First-principles data

[PBE+D3(BJ)] copper(II) oxide in P4_2/mmc: theoretical band gap = 0.00 eV
[B3LYP] K3PBr6 in Fm-3m: theoretical band gap = 3.75 eV
[PBE] delafossite AgTaN2 in R-3m, -1% biaxial strain in the (0001) plane: theoretical band gap = 0.75 eV
[HSEsol] La2ScAlO6 in Fm-3m: theoretical band gap = 4.42 eV
[HSE06] TiNiSi in F-43m: theoretical band gap = 1.04 eV
[PBE] Li2GeTeO6 in R3, in the Li2ZrTeO6 lattice: theoretical band gap = 0.97 eV [measured: unstrained Li2GeTeO6 (R3): band gap = 4.65 eV (powder, diffuse reflectance)]
[LDA] yttrium antimonide in P6_3/mmc: theoretical band gap = 0.00 eV
[r2SCAN] RuNiSi4 in R-3m, at a pressure of 2.5 GPa: theoretical band gap = 0.00 eV
[PBEsol] LuAP in R3c, biaxially strained by +1.6% in the (0001) plane: theoretical band gap = 4.77 eV
[HSE06@PBE] thallium gallium telluride in I4/mcm, -4.5% strain applied along the [001] axis: theoretical band gap = 0.53 eV [measured: unstrained TlGaTe2 (I4/mcm): band gap = 1.2 eV (indirect)]
[r2SCAN+rVV10] Ga3AlP3As in Cm, +3% uniaxial strain along [010]: theoretical band gap = 1.43 eV
[HSE06@PBE] calcium fluoride in P4_2/mnm, +3.6% (001) biaxial strain, out-of-plane dimension fixed: theoretical band gap = 8.69 eV [measured: unstrained CaF2 (Fm-3m): band gap = 12.0 eV (approximate value)]